Calculated properties

compound, symmetry, system, experiment, theory, volume [A^3/atom]
ZnTe, F-43m, +1.6% biaxial strain in the (001) plane, unstrained ZnTe (F-43m): volume 28.22 Å³/atom (diffraction), r²SCAN, 29.0